DFT results

Ge(111) with a monolayer of H (one on each outermost Ge atom), etch step (*Ge)2GeF2 + HF(g) → (*Ge)GeF3 + *GeH (HF breaking the Ge-Ge back bond; once the site has reacted with 1 HF), supercell cross-section 1.25 nm² by HSE06-D3(BJ)//r2SCAN+rVV10 (remark: r2SCAN+rVV10 missed its lab check on barriers) => activation barrier relative to the adsorbed reactants 1.83 eV, relative TS energy (separated reactants = 0) 1.45 eV, reverse barrier 1.40 eV
wurtzite MgO with 12 Be for Mg in 16 formula units, lowest arrangement found, stress-free, space group Pmn21 by r2SCAN+rVV10 (remark: not checked against measurements; the wurtzite cell's phonons weren't tested) => smallest unit cell dimension 2.843 Å, intermediate unit-cell length 2.855 Å, length of the longest cell axis 4.502 Å, volume per formula unit 15.80 Å^3, greatest distance of any atom from its ideal site 0.25 Å
an N vacancy near the interface of Si3N4 on the polar faces of Al0.25Ga0.75N, 3.9 Å into the Al0.25Ga0.75N from interface 1, the metal face, (0001), of Al0.25Ga0.75N against Si3N4, total charge +2, reaction: H in the N vacancy → the vacancy + H on a nearby anion by HSE06 + transition-state theory with a kT/h prefactor (remark: one path at one site in one model; not checked against measurements) => log10 of the ZPE-corrected forward rate constant in s⁻¹ at 125 °C -15.5, log10 of the ZPE-corrected forward rate constant in s⁻¹ at 400 °C -3.7
Ti$_7$Cl$_{16}$ in Pnnm by rev-vdW-DF2 (remark: open d shells are described poorly without a U) => V/N 20.7 Å³/atom [experiment: volume = 21.57 Å³/atom (diffraction)]